PBEsol predicts that CoB in Pnma (at 5 GPa) (remark: doubtful) has a density of states within about 0.2 eV of the Fermi level of 0.181 states/eV per atom.

rSCAN predicts that tetragonal RhNiCu in I4mm, No. 107 has a density of states within about 0.2 eV of the Fermi level of 0.937 states/eV per atom, a mean Fermi velocity of 3.575 10⁵ m/s, a spin polarisation near the Fermi level of -58.29 % and a largest spin moment on one atom of 0.835 μB.

PBEsol+SOC predicts that Heusler Ni2TiAl has a density of states within about 0.2 eV of the Fermi level of 0.852 states/eV per atom and a mean Fermi velocity of 2.888 10⁵ m/s.

revPBE gives orthorhombic BiSbSe4 in Cmmm, No. 65 a density of states within about 0.2 eV of the Fermi level of 0.773 states/eV per atom.

As measured, Ir (Fm-3m) has a shear modulus of 220 GPa (298 K), a Young's modulus of 524 GPa (fcc), a C11 of 580 GPa (single crystal, 300 K) and a C12 of 242 GPa (single crystal, 300 K). PBEsol predicts that iridium has a density of states within about 0.2 eV of the Fermi level of 0.916 states/eV per atom, a mean Fermi velocity of 7.904 10⁵ m/s, a shear modulus (Hill average) of 244.6 GPa, a Young's modulus (Hill average) of 605.9 GPa, an elastic constant C11 of 645.6 GPa and an elastic constant C12 of 256.4 GPa.

PBEsol predicts that orthorhombic Ti3Sn has a density of states within about 0.2 eV of the Fermi level of 0.928 states/eV per atom.

PBEsol gives hexagonal Li2AuP in P6_3/mmc, No. 194 a density of states within about 0.2 eV of the Fermi level of 0.079 states/eV per atom.

PBEsol gives W2Rh3Co3 in Amm2 (+3% uniaxial strain along [001], other dimensions held) a density of states within about 0.2 eV of the Fermi level of 0.657 states/eV per atom, a spin polarisation near the Fermi level of -12.95 %, a largest spin moment on one atom of 0.611 μB and a uniaxial stress, positive in tension of 13.53 GPa.

LDA gives monoclinic HfPtTe4 in P2/m, No. 10 a density of states within about 0.2 eV of the Fermi level of 0.412 states/eV per atom.

PBE predicts that Fe4Co3Ni in P4/mmm has a density of states within about 0.2 eV of the Fermi level of 0.992 states/eV per atom, a spin polarisation near the Fermi level of -71.28 % and a largest spin moment on one atom of 2.738 μB.

PBE gives Hg3Li in P63/mmc (on the lattice of Hg3Ga) a density of states within about 0.2 eV of the Fermi level of 0.309 states/eV per atom.

PBEsol predicts that trigonal Ti2PtSe2Te4 in P3m1, No. 156 has a density of states within about 0.2 eV of the Fermi level of 0.502 states/eV per atom.

PBE+D3(BJ) predicts that TiS2 in P-3m1 has a density of states within about 0.2 eV of the Fermi level of 0.179 states/eV per atom and a mean Fermi velocity of 3.312 10⁵ m/s.

revPBE predicts that tetragonal TaAl in P4/mmm, No. 123 (remark: doubtful) has a density of states within about 0.2 eV of the Fermi level of 0.389 states/eV per atom.

r2SCAN gives Zr2AuCuSi4 in P-4m2 a density of states within about 0.2 eV of the Fermi level of 0.401 states/eV per atom.

PBEsol gives rhombohedral GeHfCSn in R3m, No. 160 (pressurized to 1 GPa) a density of states within about 0.2 eV of the Fermi level of 0.391 states/eV per atom and a mean Fermi velocity of 7.207 10⁵ m/s.

LDA predicts that orthorhombic Zr2CrSi6 in C222, No. 21 (remark: doubtful: the average over energy may be far from the value at the Fermi level itself, and can even change the other way) has a density of states within about 0.2 eV of the Fermi level of 0.348 states/eV per atom.

r2SCAN predicts that TiWCP in R3m has a density of states within about 0.2 eV of the Fermi level of 0.505 states/eV per atom and a mean Fermi velocity of 4.065 10⁵ m/s.

WC gives Ba2CaIrO6 in Fm-3m (remark: not the ground state; doubtful) a density of states within about 0.2 eV of the Fermi level of 0.349 states/eV per atom and a spin polarisation near the Fermi level of 25.72 %.

rev-vdW-DF2 gives rhombohedral Hf3V2N5 in R-3m, No. 166 ((0001) plane strained biaxially by +3%) a density of states within about 0.2 eV of the Fermi level of 0.547 states/eV per atom.

PBEsol predicts that rhombohedral CoTiAl2 in R3m, No. 160 (with the lattice vectors of CoCuAl2) has a density of states within about 0.2 eV of the Fermi level of 1.070 states/eV per atom, a mean Fermi velocity of 2.337 10⁵ m/s, a largest spin moment on one atom of 0.084 μB, a Drude plasma energy (mean over directions) of 4.084 eV, a Drude plasma energy (in the basal plane) of 4.127 eV and a Drude plasma energy (along c) of 3.997 eV.

r2SCAN gives Pd4AuAgSn4 in Pm (+4.5% shear strain between [100] and [010]) a density of states within about 0.2 eV of the Fermi level of 0.327 states/eV per atom, an energy relative to the unstrained cell of 2.235 meV/atom and a shear stress of 0.891 GPa.

PBEsol predicts that trigonal Ge4Si3C in P3m1, No. 156 has a density of states within about 0.2 eV of the Fermi level of 0.074 states/eV per atom.

PBE predicts that ZrTiN2 in P4/mmm (+2.25% biaxial strain in the (100) plane, other dimensions held) has a density of states within about 0.2 eV of the Fermi level of 0.458 states/eV per atom, a mean Fermi velocity of 6.737 10⁵ m/s, an energy relative to the unstrained cell of 19.81 meV/atom and a mean in-plane stress, positive in tension of 12.44 GPa.